DFT results

PET-OMat-S (machine-learned potential) predicts that ordered NaBiS<sub>1.5</sub>Se<sub>0.5</sub> (Imm2) (-1.2% axial strain in the [010] direction) has a volume of 24.7 Å³/atom.

PBEsol gives LaNiZn (P-62m) a volume of 19.0 Å³/atom.

CHGNet 0.3.0 (machine-learned potential) gives Fe (Fm-3m) a volume of 10.7 Å³/atom. Experiment gives it a volume of 11.58 Å³/atom (diffraction).

PET-OMat-S (machine-learned potential) predicts that Tl<sub>5</sub>Sb<sub>4</sub>Bi (Cm) has a volume of 39.9 Å³/atom.

PET-OMat-S (machine-learned potential) gives ordered Zn<sub>0.5</sub>Cd<sub>0.5</sub>SiO<sub>3</sub> (Cm) (-1.5% biaxial strain parallel to (010)) a volume of 9.7 Å³/atom.

rigid-ion Morse (force field) gives theta-Al<sub>2</sub>O<sub>3</sub> (C2/m) (+0.8% biaxial strain parallel to (001)) a volume of 9.0 Å³/atom. Experiment gives unstrained Al2O3 (C2/m) a volume of 9.37 Å³/atom (diffraction).

PBEsol predicts that HfTi<sub>2</sub>Si<sub>3</sub> (Cmmm) has a volume of 15.1 Å³/atom.

SCAN gives zinc-blende MgO a volume of 11.8 Å³/atom. In experiments on MgO (Fm-3m), the volume is 9.35 Å³/atom (300 K, diffraction).